Calculated properties

formula & space group & case & experimental value & theory & volume [A^3/atom] \\
\hline
zinc-blende HgSe & F-43m & at 4 GPa & HgSe (F-43m) at ambient pressure: volume 28.07 Å³/atom (diffraction) & AM05 & 27.2 \\
ordered Ge$_{0.75}$Si$_{0.25}$ & #156 & -3% biaxial strain in the (0001) plane & - & DFT (PBEsol) & 20.9 \\
ordered Sc$_{0.5}$Ga$_{0.5}$N & #156 & -3% biaxial strain in the (0001) plane & - & PET-OMat-S (machine-learned potential) & 12.8 \\
ScAuGe & P63mc & - & volume 18.34 Å³/atom (diffraction) & PET-OMat-S (machine-learned potential) & 19.0 \\
TaVW$_2$ & #123 & - & - & DFT (PBE) & 16.0 \\
CdHgSSe & P3m1 & - & - & DFT (PBEsol) & 26.9 \\
rock-salt NaF & Fm-3m & - & volume 12.44 Å³/atom (303 K, diffraction) & PBE+D3 & 12.6 \\
Ba$_2$ZnN$_2$ & #139 & - & volume 22.51 Å³/atom (diffraction) & PET-OMat-S (machine-learned potential) & 23.2 \\
ε-iron monosilicide & - & at 3 GPa & - & PET-OMAD-S (machine-learned potential) & 10.5 \\
ordered Cd$_{0.5}$Zn$_{0.5}$Se & #156 & - & - & DFT-LDA & 24.1 \\
ordered HgTe$_{0.5}$Se$_{0.5}$ & #115 & - & - & PET-OMAD-S (machine-learned potential) & 31.7 \\
ilmenite-type cadmium titanate & - & - & volume 11.85 Å³/atom (diffraction) & DFT (PBEsol) & 11.8 \\
B2 MgLa & #221 & -1% uniaxial strain along [001] & unstrained MgLa (Pm-3m): volume 31.17 Å³/atom (diffraction) & DFT (PBE) & 31.1 \\
zinc-blende ZnSe & F-43m & +1% biaxial strain in the (111) plane & unstrained ZnSe (F-43m): volume 22.55 Å³/atom (diffraction) & DFT (PBE) & 24.0 \\
YC$_6$ & #221 & - & - & DFT-LDA & 8.6 \\
AlB2-type ScB2 & P6/mmm & at 1.5 GPa & ScB2 (P6/mmm) at ambient pressure: volume 10.08 Å³/atom (diffraction) & PET-MAD-S 1.6 (machine-learned potential) & 10.0 \\
TaVC & #156 & - & - & optB86b-vdW & 12.4 \\
clausthalite (lead selenide) & - & +4.5% uniaxial strain along [001] & unstrained PbSe (Fm-3m): volume 28.45 Å³/atom (120 K, diffraction) & WC & 30.0 \\
bromargyrite (silver bromide) & - & - & volume 24.04 Å³/atom (diffraction) & DFT (PBEsol) & 22.8 \\
lanthanum aluminum germanide & #109 & +3.6% biaxial strain in the (001) plane & unstrained LaAlGe (I41md): volume 23.23 Å³/atom (diffraction) & revPBE & 25.5 \\
cubic titanium carbide & - & -0.8% biaxial strain in the (110) plane & unstrained TiC (Fm-3m): volume 10.13 Å³/atom (diffraction) & MEAM (force field) & 10.7 \\
In$_3$P$_2$As & #156 & - & - & PET-OMAD-S (machine-learned potential) & 26.3 \\
β-silicon carbide & - & - & volume 10.35 Å³/atom (diffraction) & PET-OMAD-S (machine-learned potential) & 10.3 \\
rock-salt tantalum carbide & - & at 4 GPa & TaC (Fm-3m) at ambient pressure: volume 11.04 Å³/atom (diffraction) & CHGNet 0.3.0 (machine-learned potential) & 11.1 \\